First-principles data

| Formula | Symmetry | Method | Remark | Volume [Å³ per atom] | observed |
|---|---|---|---|---|---|
| cubic NNb | Fm-3m | CHGNet 0.3.0 (machine-learned potential) | doubtful: the cell's symmetry or starting geometry may have kept it from a lower structure | 11 | volume 10.50 Å³/atom (diffraction) |